First-principles data

According to r²SCAN, VIBr (space group Pca21, No. 29) has an enthalpy of formation of -1.0 eV/atom.
At the r²SCAN level, CsNi3Sn5 (space group P4mm, No. 99) shows a magnetization M of 0.0 μB per atom.
At the r²SCAN+rVV10 level, Cs3Ag4C16F7 (space group Pm, No. 6) shows a density of 4.42 g/cc, a decomposition energy (negative if stable) of 65 meV atom⁻¹ and an E_coh of 5.68 eV/atom.
According to r²SCAN, Mn4As3 (space group I-4m2, No. 119) has a magnetization M of 0.0 μB per atom.
According to GW (G₀W₀@r²SCAN), KCaCl3 (space group R3c) has a calculated band gap of 8.6 eV.
At the r²SCAN level, Pa2Pt2In (space group P4/mbm) shows a density of 14.44 g/cc, a decomposition energy (negative if stable) of -90 meV atom⁻¹, an E_coh of 6.26 eV/atom and a density of states at the Fermi level of 0.59 per eV per atom.
At the GGA-PBE level, SrPdSn (space group Pnma) shows an atomic volume of 25 Å³ per atom.
At the r²SCAN+rVV10 level, SrVHO2 (space group P4/mmm) shows an atomic volume of 11 Å³ per atom.
According to r²SCAN+rVV10, ordered Cs0.5Na0.5AuS (space group Cmme, No. 67) has a density of 6.31 g/cc, a decomposition energy (negative if stable) of 79 meV atom⁻¹ and an E_coh of 3.35 eV/atom.
According to r²SCAN+rVV10, Rb4CdBr6 (space group R-3c, No. 167) has a density of 3.98 g/cc, a decomposition energy (negative if stable) of -11 meV atom⁻¹ and an E_coh of 2.99 eV/atom.
According to r²SCAN+rVV10, RbAuCl3 (space group P21/c, No. 14) has a density of 4.53 g/cc, a decomposition energy (negative if stable) of -2 meV atom⁻¹ and an E_coh of 2.97 eV/atom.
According to r²SCAN, Mn2CoGe2 (space group Amm2, No. 38) has a calculated band gap of 0.0 eV.
At the r²SCAN level, Tl2Mn5Se6 (space group F222, No. 22) shows a density of 5.40 g/cc, a decomposition energy (negative if stable) of 29 meV atom⁻¹ and an E_coh of 3.54 eV/atom.
At the GGA-PBE level, SrFe2P4 (space group I4/mmm, No. 139) shows an enthalpy of formation of -0.7 eV/atom.
According to GGA-PBE, orthorhombic CsPbCl3 (space group Pnma, No. 62) has an enthalpy of formation of -1.6 eV/atom.
According to r²SCAN, ordered Ba0.5Sr0.5HgO2 (space group R-3m, No. 166) has an enthalpy of formation of -1.8 eV/atom.
At the r²SCAN+rVV10 level, OsCl4 (space group I4/mmm, No. 139) shows a magnetization M of 0.0 μB per atom.
According to r²SCAN, CaMnO3 (space group R-3c, No. 167) has a calculated band gap of 1.4 eV. In the lab, CaMnO3 (Pnma) shows an optical gap of 1.55 eV (at room temperature, from the onset of optical conductivity).
At the r²SCAN+rVV10 level, KAuO2 (space group Pmmm) shows a shear modulus of 28.1 GPa and a Young's modulus of 73.3 GPa.
According to r²SCAN, VCrRh6 (space group P-6m2, No. 187) has a magnetization M of 0.0 μB per atom.
At the r²SCAN level, La2CdSb4 (space group P-4m2, No. 115) shows a magnetization M of 0.0 μB per atom.
According to GGA-PBE, NiMnWO6 (space group P-31c, No. 163) has an enthalpy of formation of -1.6 eV/atom.
According to r²SCAN, K2Mn3Te4 (space group C222, No. 21) has a calculated band gap of 1.5 eV.
According to constrained RPA (on r²SCAN's bands without spin), TiCl3 (space group P-1, No. 2) has a Hund's exchange J_H of the frontier d bands from constrained RPA of 0.42 eV, an energy cost of moving an electron between two ions divided by the hopping broadening of its orbitals of 3.23, a U_cRPA/W for the frontier d states of 4.74 and an on-site Coulomb repulsion U in the frontier d bands from constrained RPA of 4.2 eV.